In experiments on AlPO4 (P3221), the electronic permittivity is 2.32 (in the basal plane, optical value quoted from Weber's handbook). In experiments on AlPO4 (berlinite, P3121), the refractive index is 1.524 (at 589 nm). HSE06 hybrid DFT predicts that moganite-type aluminum orthophosphate has a high-frequency dielectric constant ε∞ of 2.29, an optical index n of 1.51, an optical birefringence of 0.012, a reflectivity below the band gap of 0.042 and an optical polarizability of 5.53 Å³ per formula unit.
r2SCAN + SOC gives electron carriers in rubidium fluoroborate [Pnma] an absolute Seebeck coefficient S(T = 600 K) at doping level N = 1e+18 cm⁻³ of -511 uV/K, an absolute Seebeck coefficient S(T = 600 K) at doping level N = 1e+19 cm⁻³ of -315 uV/K and an absolute Seebeck coefficient S(T = 600 K) at doping level N = 1e+20 cm⁻³ of -136 uV/K.
r2SCAN meta-GGA gives B₂Gd₂GeO₈ [Pbcn] (at a temperature of 600 K) an intragrain lattice thermal conductivity along a for a grain size of 100 nm of 2.7 W/m-K, an intragranular κ_lat along the b axis (grain size 100 nm) of 3.1 W/m-K and a grain-interior phonon thermal conductivity parallel to c at 100 nm grain size of 1.9 W/m-K.
HSE06 + SOC gives holes in beta-BIBO a maximum power factor divided by relaxation time at room temperature of 8.8 ×10¹⁰ W/(m K² s), a maximum power factor divided by relaxation time at 600 K of 16 ×10¹⁰ W/(m K² s) and a maximum power factor divided by relaxation time at 900 K of 21 ×10¹⁰ W/(m K² s).
HSE06 + SOC gives Ca4AsNSe [I4mm] a Seebeck coefficient α at 900 K without doping of -284 uV/K.
r2SCAN meta-GGA predicts that Bi₄Ni₄Ti₃ [I4̄2m] (remark: without LO-TO splitting) has a top zone-centre optical mode of 257 cm^-1.
HSE06 + SOC predicts that holes in Ca2As [I4/mmm] has a maximum power factor divided by relaxation time at room temperature of 14 ×10¹⁰ W/(m K² s), a maximum power factor divided by relaxation time at 600 K of 21 ×10¹⁰ W/(m K² s) and a maximum power factor divided by relaxation time at 900 K of 24 ×10¹⁰ W/(m K² s).
Measurements on CaGa2O4 (phase not stated) find a refractive index of 1.778 (at 589 nm, greatest principal value). r2SCAN meta-GGA predicts that monocalcium gallate [Pna2₁] has a high-frequency dielectric constant ε∞ of 3.29, an ionic contribution to the dielectric constant of 8.27, an optical index n of 1.81, an optical birefringence of 0.043, a reflectivity below the band gap of 0.084 and an optical polarizability of 9.42 Å³ per formula unit.